GaV4C2P (space group P-6m2); PBEsol+DMFT; computed band-gap energy 0.00 eV
AlGaBSb3 (space group C2221); HSE06; computed band-gap energy 1.08 eV
As2S3 (space group Pnma); evGW@r2SCAN; computed band-gap energy 1.93 eV [lab value: As2S3 (amorphous): optical gap = 2.26 eV (298 K, photon energy where absorption coefficient is 100 cm-1)]
CdNiSnSe4 (space group I-4); HSE06 (remark: not the ground state; doubtful: the run may have ended in a false, metastable or unconverged electronic or spin state); computed band-gap energy 0.00 eV
wurtzite SiGe (space group P63mc), pressurized to 1 GPa; HSE06; computed band-gap energy 0.95 eV [lab value: Si0.5Ge0.5 (alloy, amorphous): optical gap = 1.45 eV (film, hydrogenated a-Si,Ge:H, about 50 at.% Ge, glow discharge, Tauc plot)]
Hf4IrAu (space group P4/mmm); r2SCAN-L; computed band-gap energy 0.00 eV
strontium titanium nitride (SrTiN2) (space group I-42d); HISS; computed band-gap energy 4.06 eV [lab value: SrTiN2 (P4/nmm): band gap = 1.63 eV (polycrystal, optical absorption edge)]
cadmoselite (CdSe), (0001) biaxial strain, ε = -1.5%; PBEsol; computed band-gap energy 0.51 eV [lab value: unstrained CdSe (hexagonal, P63mc): band gap = 1.7 eV]
intermetallic V8Pd (space group I4/mmm), pressurized to 3 GPa; r2SCAN; computed band-gap energy 0.00 eV
CuC2N3 (space group Cmcm), (001) biaxial strain, ε = +2%; optB88-vdW; computed band-gap energy 2.18 eV
AlBP2 (space group R3m), pressurized to 2 GPa; r2SCAN; computed band-gap energy 0.78 eV
Sn2Sb2Te3Se2 (space group Cm); PBEsol+D3(BJ); computed band-gap energy 0.00 eV